CuBiNF in R3m, on the lattice of CuBiNH
functional: rev-vdW-DF2
theoretical band gap: 0.0 eV

YCrO3 in R3c
functional: revPBE
theoretical band gap: 1.7 eV

MnZn in Pm-3m, #221, in the AgZn lattice
functional: revPBE
theoretical band gap: 0.0 eV

Al2GaNP2 in P3m1, at 1.5 GPa
functional: r²SCAN0
theoretical band gap: 1.1 eV

wurtzite BeTe in P63mc, -3.6% biaxial strain in the (0001) plane, other dimensions held
functional: HSE06@PBE
theoretical band gap: 2.5 eV
measured: unstrained BeTe (zinc blende, F-43m): band gap = 2.8 eV (300 K, indirect, optical reflection)

CsCu2Br3 in Cmcm
functional: PBEsol
theoretical band gap: 1.5 eV
measured: optical gap = 3.89 eV (powder, photoluminescence excitation peak at room temperature)

B6N5P in R3
functional: HSE06@PBE
theoretical band gap: 4.8 eV

AlB5N5P in P3m1, #156, at a pressure of 8 GPa
functional: PBE+D3(BJ)
theoretical band gap: 0.0 eV

GaAlAs2 in P3m1
functional: HSE06@PBE
theoretical band gap: 1.7 eV

SnO2 in C2221
functional: HSE06@PBE
theoretical band gap: 3.9 eV
measured: SnO2 (P42/mnm): band gap = 3.5 eV (n-type electrode)

HgZnSeTe in Pmm2
functional: LDA
theoretical band gap: 0.0 eV

CuAu2TeS3I in Cm
functional: PBE0
theoretical band gap: 1.7 eV

cubic calcium titanium trioxide in Pm-3m, #221
functional: PBEsol
theoretical band gap: 1.9 eV
measured: CaTiO3 (perovskite, Pnma): band gap = 3.56 eV

ZnO (zinc monoxide) in F-43m, #216, (110) in-plane biaxial strain of -4.5%
functional: PBE0@PBE
theoretical band gap: 3.1 eV
measured: unstrained ZnO (zinc blende, F-43m): band gap = 3.27 eV

PtNi4CuAl6 in Pm, #6, [010] axis strained uniaxially by +0.5%
functional: PBEsol
theoretical band gap: 0.0 eV

InScO3 in R3m, #160
functional: vdW-DF-C09
theoretical band gap: 0.0 eV

Ag3Li3Sn2 in Pmm2, #25, in the Ag3Zn3Sn2 lattice
functional: PBE+SOC
theoretical band gap: 0.0 eV

TiGe in F-43m, #216
functional: HSEsol
theoretical band gap: 0.7 eV

SnSiO4 in Cmmm, #65, (001) in-plane biaxial strain of -0.5%
functional: PBE0@PBE
theoretical band gap: 4.8 eV

B1 potassium hydride
functional: HSE06
theoretical band gap: 4.5 eV

Sb2S3, sheet, -1% biaxial strain in its plane
functional: BLYP+D3
theoretical band gap: 1.3 eV

Pd5AuSn2 in Amm2, #38, at a pressure of 8 GPa
functional: WC+SOC
theoretical band gap: 0.0 eV

CdS (cadmium monosulfide) in P63mc, #186
functional: HSE06@PBE
theoretical band gap: 2.0 eV
measured: CdS (hexagonal (greenockite)): band gap = 2.42 eV (direct)

WHf3O8 in C2/m, #12, in the WTi3O8 lattice
functional: r²SCAN
theoretical band gap: 0.0 eV

Ga3Al4P2As5 in Cm, #8, (010) in-plane biaxial strain of -3%
functional: LDA
theoretical band gap: 0.8 eV

Cu2GaAlTe4 in I-4, #82
functional: PBE0
theoretical band gap: 2.2 eV
measured: Cu2GaAlTe4 (alloy, I-42d): band gap = 1.65 eV (film, optical absorption)

PbZrO3 (lead(II) zirconate) in Amm2, #38, -3% biaxial (001) strain at constant perpendicular cell length
functional: HSE06@PBE
theoretical band gap: 3.7 eV

Cs2Nb2I3Br3 in Amm2, #38
functional: r²SCAN
theoretical band gap: 0.9 eV

ScTaIn2As2 in F222, +2.25% biaxial strain in the (001) plane
functional: PW91
theoretical band gap: 0.0 eV

CoNi3Sn4 in R3, #146
functional: RPBE
theoretical band gap: 0.0 eV

BaLiTeF in P4/nmm
functional: PBE
theoretical band gap: 2.6 eV

RhPt in R-3m, #166, shear strain of +3.38% between the [0001] and [11-20] directions
functional: SCAN
theoretical band gap: 0.0 eV